First-principles data

Formula, Symmetry, Case, Theory, Remark, Result, expt.
high-temperature clinoenstatite (magnesium metasilicate), "C2/c, no. 15", -, rigid-ion Morse (force field), -, volume 11 Å³/atom, MgSiO3 (Pbca): volume 10.43 Å³/atom (diffraction)
scandium indium oxide ScInO3, "P6_3/mmc, no. 194", -, DFT-PBE, -, electron effective mass 0.29 m_e, -
intermetallic Ag2CuSn, "P2_1/m, no. 11", "+2.4% (001) biaxial strain, out-of-plane dimension fixed", DFT-PBE, "doubtful: the k-mesh, or the interpolation on it, may be too coarse", density of states within about 0.2 eV of the Fermi level 0.276 states/eV per atom, -
Cu2NI, "P-4m2, no. 115", -, SevenNet-l3i5 (machine-learned potential), doubtful: it relaxed to a cell whose proportions differ from the given one's by over 8%, lowest optical phonon at the zone centre (negative if imaginary) 39.63 cm⁻¹, -
Ca3Fe2TiO8, P21, -, DFT-r2SCAN, -, largest spin moment on one atom 4.090 μB, -
lanthanum lead tantalum oxide LaPb2TaO6, "R-3, no. 148", "R-3 ordered phase, 64% dissimilar pairs", DFT-PBE, -, formation energy -2.3 eV/atom, -
lead tin titanium oxide Pb2SnTiO6, "P4/mmm, no. 123", -, SevenNet-0 (machine-learned potential), -, volume 13 Å³/atom, -
yttrium scandium nitride YSc2N3, "Cmcm, no. 63", uniaxial [010] strain of -2.25%, DFT (LDA), -, electron effective mass 0.35 m_e, -